Simulation summary

Ge4Ni7Ru [P-3m1] / optB88-vdW / density of states within about 0.4 eV of the Fermi level: 0.578 states/eV per atom
In2NbO8V [P2], lattice parameters set to In2TaNbO8 values / PBEsol / mean distance to the nearest neighbour: 1.911 Å / mean distance from the V site to its 6 nearest neighbours: 1.925 Å
Al3BPSb3 [R3m] / HSE06 / calculated band gap: 0.00 eV
C4H7I2NTe2 [Cc], +3.6% strain along [001], no Poisson relaxation / HSE06 / mean electron mass: 1.85 electron masses
BaYNaTe3 [Cmcm] / PBEsol / hole mass (harmonic mean over directions): 0.359 m_e / shear modulus (Hill average): 18.12 GPa / Young's modulus (Hill average): 46.11 GPa / Poisson's ratio (Hill average): 0.272 / longitudinal speed of sound in a polycrystal: 3.287 km/s
HfZrSn2S4Se4 [C2/m] / LDA (remark: doubtful: the gap is so narrow that the bands may be crossed or inverted) / calculated smallest direct gap: 0.057 eV
Ge2Mn2Yb [I4/mmm], (001) in-plane biaxial strain of -1.6% / PBEsol (remark: not the ground state) / volume: 15.8 Å³ per atom [expt.: unstrained Ge2Mn2Yb (I4/mmm): volume = 17.89 Å³/atom (diffraction)]
Ba3O [Cmme] / SCAN+rVV10 / volume: 53.8 Å³ per atom
MnPtS3Se [Cm] / LDA (remark: doubtful: it includes the strain energy of another functional's geometry) / energy of formation: -0.54 eV per atom
Cu2HgS4Ti [I-42m], +1.5% [100] uniaxial strain / HSE06 / calculated smallest direct gap: 1.472 eV / energy relative to the unstrained cell: 0.435 meV/atom / uniaxial stress, positive in tension: 0.591 GPa
HfNi6Zn [P-6m2] / PBEsol / density: 10.53 g/cm³ / mean distance to the nearest neighbour: 2.487 Å / lattice constant a: 5.145 Å / lattice constant c: 4.101 Å / mean distance from the Hf site to its 12 nearest neighbours: 2.578 Å
Al3Co4Ti [I4/mmm], at a pressure of 6 GPa / MGGAC / density of states within about 0.2 eV of the Fermi level: 0.477 states/eV per atom / spin polarisation near the Fermi level: 67.24 % / largest spin moment on one atom: 0.551 μB
La2Mg [I4/mmm] / r2SCAN / density of states within about 0.2 eV of the Fermi level: 1.187 states/eV per atom / mean Fermi velocity: 3.379 10⁵ m/s
PdV5 [C2/m] / r2SCAN+rVV10 / calculated band gap: 0.00 eV
Al6CuNi3 [P3m1] / r2SCAN+rVV10 (remark: doubtful: it includes the strain energy of another functional's geometry) / energy of formation: -0.55 eV per atom
Al4S4SeTe [C2/m] / WC / calculated smallest direct gap: 1.152 eV
Co4CuMnSn2 [P4/mmm], (001) in-plane biaxial strain of +0.75% / HSE06 (remark: doubtful: it relaxed to a cell whose proportions differ from the given one's by over 8%) / calculated band gap: 0.00 eV
Co5Mo3 [P4/mmm] / EAM (force field) (remark: not the ground state; doubtful: it relaxed to a cell whose proportions differ from the given one's by over 8%) / elastic constant C44: 100.6 GPa / Poisson's ratio (Hill average): 0.333
As3Ga2In3Sb2 [Imm2] / MACE-MPA-0 (machine-learned potential) / elastic Debye temperature: 214.7 K
bromoform (CHBr3) [P63], at a pressure of 2 GPa / r2SCAN+D3(BJ) (remark: doubtful) / hole mass (harmonic mean over directions): 2.473 m_e
AlN4Sc2Y [P4mm] / r2SCAN / hole mass (harmonic mean over directions): 0.433 m_e
Sb4Te3 [R-3m], -1.5% [11-20] uniaxial strain / HSE06 / energy relative to the unstrained cell: 1.358 meV/atom / uniaxial stress, positive in tension: -0.873 GPa
Nb2Pt2Se5Te3 [P3m1] / rev-vdW-DF2 (remark: doubtful: the average over energy may be far from the value at the Fermi level itself, and can even change the other way) / density of states within about 0.4 eV of the Fermi level: 0.530 states/eV per atom
As2Cr [Pnn2] / HSE06 / largest spin moment on one atom: 2.994 μB